First-principles data

niobium dioxide (space group P2_1/c, #14) by DFT-r2SCAN → calculated band gap 0.41 eV; vs measured: NbO2 (I41/a): band gap 0.88 eV
Hf2Zr3Ru4Pt2 (space group I4/mmm) by DFT-r2SCAN → calculated band gap 0.00 eV
La10Na8N2S17 (space group Cm, #8) by an optimally tuned hybrid with spin-orbit coupling → calculated band gap 2.13 eV
Tl2CaTe2 (thallium calcium telluride) (space group R-3m, #166) by rev-vdW-DF2 → calculated band gap 0.64 eV
Nb5S2 (niobium sulfide) (space group I4/mmm, #139) by r2SCAN+rVV10 → calculated band gap 0.00 eV
Ga2ZrO5 (gallium zirconium oxide) (space group Cmcm, #63) by DFT-HSE06 → calculated band gap 5.28 eV
AlZn3MgAsS4 (space group P1, #1) by DFT-r2SCAN → calculated band gap 2.67 eV
rock-salt strontium oxide (space group Fm-3m, #225) by DD-RSH-CAM with spin-orbit coupling → calculated band gap 6.36 eV; vs measured: band gap 5.7 eV
spinel CdY2Se4 by r2SCAN+rVV10 → calculated band gap 1.05 eV
Y-Rh-Sn compound YRhSn (space group P-62m, #189) by DFT-r2SCAN → calculated band gap 0.00 eV
Cs2RaO2 (cesium radium oxide) (space group R-3m, #166) by r2SCAN+rVV10 → calculated band gap 1.37 eV
V3NiO (vanadium nickel oxide) (space group Cmcm, #63), spin-restricted by DFT-r2SCAN → calculated band gap 0.00 eV
Ag23AuBO32As7 (space group P1, #1) by DFT-r2SCAN → calculated band gap 0.28 eV
SrNdGaO4 (strontium neodymium gallium oxide) (space group Aem2, #39) by DFT-HSE06 (remark: 4f levels left out) → calculated band gap 5.14 eV
Y5TaWO12 (yttrium tantalum tungsten oxide) (space group C2, #5) by G0W0 with spin-orbit coupling → calculated band gap 2.80 eV
CsWS3 (cesium tungsten sulfide) (space group Immm, #71) by r2SCAN+rVV10 → calculated band gap 1.73 eV
Y6Sr4Si6O25 (space group P-6, #174) by DFT-HSE06 → calculated band gap 5.09 eV
LaYAl2O6 (space group Pmn21) by DFT-HSE06 → calculated band gap 6.37 eV
W3Te4 (tungsten telluride) (space group R-3, #148) by DFT-HSE06 (remark: without spin-orbit coupling) → calculated band gap 0.00 eV
BeZnSiO4 (space group R-3, #148) by DFT-HSE06 → calculated band gap 5.98 eV
Hg(NO3)2 (space group Pa-3) by r2SCAN+D4 → calculated band gap 2.59 eV
Rb4W4O13 (space group P4/mmm) by DFT-r2SCAN → calculated band gap 0.00 eV
NaAgF2 (space group R-3m) by DFT-HSE06 → calculated band gap 3.39 eV
Al23GdSi6O48 (space group Pm, #6) by DFT-HSE06 → calculated band gap 6.39 eV